{"compound": "VW₃CN₃", "space_group": "Amm2, orthorhombic", "method": "PBEsol", "mean atomic volume [Å³/atom]": 9.7}
{"compound": "Zr₄AuIn", "space_group": "P2/m, monoclinic", "method": "r²SCAN", "mean atomic volume [Å³/atom]": 21.6}
{"compound": "Sr5CaAs4P2", "space_group": "Amm2", "method": "r²SCAN+rVV10", "mean atomic volume [Å³/atom]": 28.9}
{"compound": "Zn₃Al", "space_group": "P6̄m2, hexagonal", "method": "r²SCAN", "mean atomic volume [Å³/atom]": 14.9}
{"compound": "SrIrFeB2", "space_group": "I-4m2", "method": "HISS", "remark": "doubtful", "mean atomic volume [Å³/atom]": 16.7}
{"compound": "LuBi2O4Cl", "space_group": "P4/mmm", "method": "HSE06", "mean atomic volume [Å³/atom]": 16.4, "experiment": "volume 16.18 Å³/atom (diffraction)"}
{"compound": "CuPt", "space_group": "P4/nmm", "method": "EAM (force field)", "mean atomic volume [Å³/atom]": 13.0}
{"compound": "VZn₂Ga", "space_group": "P4/mmm, tetragonal", "method": "LDA", "mean atomic volume [Å³/atom]": 13.1}
{"compound": "Mn₃FeCo₂Ni₂", "space_group": "C222, orthorhombic", "method": "r²SCAN", "remark": "doubtful: it relaxed to a cell whose proportions differ from the given one's by over 8%", "mean atomic volume [Å³/atom]": 12.1}
{"compound": "fluorite-type SrCl2", "space_group": "Fm-3m", "method": "HSE06+D3", "mean atomic volume [Å³/atom]": 28.2, "experiment": "volume 28.23 Å³/atom (diffraction)"}
{"compound": "MoP", "space_group": "P6̄m2, hexagonal", "system": "-1.5% biaxial strain in the (11-20) plane", "method": "r²SCAN", "mean atomic volume [Å³/atom]": 14.2, "experiment": "unstrained MoP (P-6m2): volume 14.35 Å³/atom (diffraction)"}
{"compound": "Hf₂ZrCo₃Zn₃In₃", "space_group": "Imm2, orthorhombic", "method": "PET-OMat-S (machine-learned potential)", "mean atomic volume [Å³/atom]": 16.4}
{"compound": "Tl₂PbI₄", "space_group": "C2/m, monoclinic", "method": "HSE06", "mean atomic volume [Å³/atom]": 45.1}
{"compound": "CsRb₂Na₃As₂", "space_group": "R3̄m, rhombohedral", "method": "r²SCAN", "mean atomic volume [Å³/atom]": 38.2}
{"compound": "TiMnIrNi", "space_group": "Pmmm, orthorhombic", "method": "MACE-MPA-0 (machine-learned potential)", "remark": "not the ground state", "mean atomic volume [Å³/atom]": 13.5}
{"compound": "MgSc₂SeSTe₂", "space_group": "P1, triclinic", "method": "LDA", "mean atomic volume [Å³/atom]": 29.8}